Experimentally, HgCd4Te5 (alloy, F-43m) has a band gap of 1.05 eV (300 K, optical transmission). Within HSE, HgCd4Te5 [R3m] is found to have a calculated smallest valence-to-conduction band separation at the same k-point of 1.03 eV and a calculated fundamental gap including spin–orbit effects of 0.73 eV. GaBN2 [Pm] was studied in r²SCAN, where its calculated smallest valence-to-conduction band separation at the same k-point equals 2.11 eV. Pt2Au2ZrO5 [C2/m] was studied in r²SCAN, where its calculated smallest valence-to-conduction band separation at the same k-point equals 0.38 eV. OsGaAl [Fdd2] was studied in HSE, where its calculated smallest valence-to-conduction band separation at the same k-point equals 1.69 eV and its calculated fundamental gap including spin–orbit effects equals 1.12 eV. Within r²SCAN, ZnFe2GeN4 [Pc] is found to have a calculated smallest valence-to-conduction band separation at the same k-point of 1.52 eV. Within HSE, Cd4TeSe3 [R3m] is found to have a calculated smallest valence-to-conduction band separation at the same k-point of 0.91 eV and a calculated fundamental gap including spin–orbit effects of 0.62 eV. Within HSE, Sn2TcO6 [Pbcn] is found to have a calculated smallest valence-to-conduction band separation at the same k-point of 2.90 eV. Sr2YF7 [P-1] was studied in r²SCAN, where its calculated smallest valence-to-conduction band separation at the same k-point equals 7.43 eV. BaV2O2F8 [P-1] was studied in HSE, where its calculated smallest valence-to-conduction band separation at the same k-point equals 5.63 eV, its density equals 3.17 g cm⁻³ and its ΔE vs. competing phases equals -42 meV/atom. Ca2Fe2TaN5 [Cmc21] was studied in r²SCAN, where its calculated smallest valence-to-conduction band separation at the same k-point equals 0.89 eV. Within r²SCAN, AlGe3N5 [C2/m] is found to have a calculated smallest valence-to-conduction band separation at the same k-point of 1.91 eV. Within HSE06+D3, Sb2SiSe5 [P21/c] is found to have a calculated smallest valence-to-conduction band separation at the same k-point of 0.82 eV and a density of 5.25 g cm⁻³. Within HSEsol, Ag3VO4 [Cc] is found to have a calculated smallest valence-to-conduction band separation at the same k-point of 2.86 eV, a density of 6.20 g cm⁻³ and a ΔE vs. competing phases of 43 meV/atom. Within HSE, Ag2GaAlTe4 [I-4] is found to have a calculated smallest valence-to-conduction band separation at the same k-point of 1.59 eV. Within r²SCAN, Mo3B2N6 [Cmcm] (nonmagnetic calculation) is found to have a calculated smallest valence-to-conduction band separation at the same k-point of 1.03 eV. Tl3Co(OH)12 [R-3] was studied in HSE, where its calculated smallest valence-to-conduction band separation at the same k-point equals 2.90 eV and its calculated fundamental gap including spin–orbit effects equals 2.85 eV.